DFT results

Within HSE06 hybrid DFT, NaRuO3 (Pnma) is found to have a computed energy band gap of 1.4 eV. Within HSE06 hybrid DFT, Pb2SnGeTe4 (Cm) is found to have a computed energy band gap of 0.9 eV. Within DD-r2SCANH, BP (P63mc) is found to have a computed energy band gap of 2.1 eV. Experimentally, BP (F-43m) has a band gap of 2.0 eV (300 K). Y2Te3 (P2/m, monoclinic) was studied in rev-vdW-DF2, where its computed energy band gap equals 0.0 eV. Within r2SCAN meta-GGA, CrZrV2O6 (R3, rhombohedral) is found to have a computed energy band gap of 0.6 eV. Within r2SCAN+rVV10, PbBiO2Cl (Pnma, orthorhombic) is found to have a computed energy band gap of 2.4 eV. In the lab, PbBiO2Cl (alloy, I4/mmm) shows a band gap of 2.4 eV (absorption edge in diffuse reflectance at ambient pressure). MgTi4O9 (P-1, triclinic) was studied in HSE06 hybrid DFT, where its computed energy band gap equals 4.0 eV. Within r2SCAN meta-GGA, YTaNb2O6 (Cmcm, orthorhombic) is found to have a computed energy band gap of 1.5 eV. Within HSE06 hybrid DFT, Ba11InSb2As7 (Iba2, orthorhombic) is found to have a computed energy band gap of 1.4 eV. In2AlSb3 (I-4m2, tetragonal) was studied in HSE06 hybrid DFT, where its computed energy band gap equals 0.9 eV. Within HSEsol, HfGeS4 (Pnma, orthorhombic) is found to have a computed energy band gap of 1.7 eV. Within HSE06 hybrid DFT, PbZrTiSnO6 (R3m, rhombohedral) is found to have a computed energy band gap of 3.2 eV. Pb2BiMgTiNbO9 (P3c1, trigonal) was studied in HSE06 hybrid DFT, where its computed energy band gap equals 4.1 eV. AuSbTe (P212121) was studied in HSE06 hybrid DFT, where its computed energy band gap equals 0.5 eV. Within HSE06 hybrid DFT, SbB3N3 (P-3, trigonal) is found to have a computed energy band gap of 1.4 eV. Within HSE06 hybrid DFT, ordered CaTa0.5Nb0.5O2F (Ima2, orthorhombic) is found to have a computed energy band gap of 2.5 eV. Ca2CrNbO6 (P21/c, monoclinic) was studied in r2SCAN+U, where its computed energy band gap equals 2.5 eV. Within HSE06 hybrid DFT, NaBi(CO3)2 (Pmc21, orthorhombic) is found to have a computed energy band gap of 5.1 eV. As2Te3 (P21/c, monoclinic) was studied in HSE06 hybrid DFT, where its computed energy band gap equals 1.0 eV. In experiments on it, the band gap is 1.0 eV. Within r2SCANh, BaAu2SiS4 (C2221) is found to have a computed energy band gap of 1.9 eV. Within HSE06 hybrid DFT, MgCd2As2 (I41/acd) is found to have a computed energy band gap of 0.7 eV. VCoSi (Pnma, orthorhombic) was studied in HSE06 hybrid DFT, where its computed energy band gap equals 0.0 eV. Within GW (G0W0 from r2SCAN), Be2PdSe3 (P42/mmc) (start: r²SCAN) is found to have a computed energy band gap of 2.1 eV. Cs4MgCd2BeAu4Te8 (C222) was studied in r2SCANh, where its computed energy band gap equals 2.9 eV. Within HSE06 hybrid DFT, LiGa2Al4SnAs7 (R3m, rhombohedral) is found to have a computed energy band gap of 1.6 eV. Within HSE06 hybrid DFT, RhPO4 (Imma, orthorhombic) is found to have a computed energy band gap of 3.1 eV. GaAl3Sb4 (P-43m) was studied in DD-RSH-CAM with spin-orbit coupling, where its computed energy band gap equals 1.0 eV. Within HSE06 hybrid DFT, TlNbO2F2 (P31m, trigonal) is found to have a computed energy band gap of 4.3 eV. YTcRu (Imma, orthorhombic) was studied in r2SCAN meta-GGA, where its computed energy band gap equals 0.0 eV. Within r2SCAN+rVV10, CsSbSe4 (P-1, triclinic) is found to have a computed energy band gap of 1.2 eV. Within HSE06 hybrid DFT, ordered Hg0.75Zn0.25S (I-42m, tetragonal) is found to have a computed energy band gap of 1.0 eV. Within r2SCAN+rVV10, Y2BiTe3 (P-4m2, tetragonal) is found to have a computed energy band gap of 0.0 eV.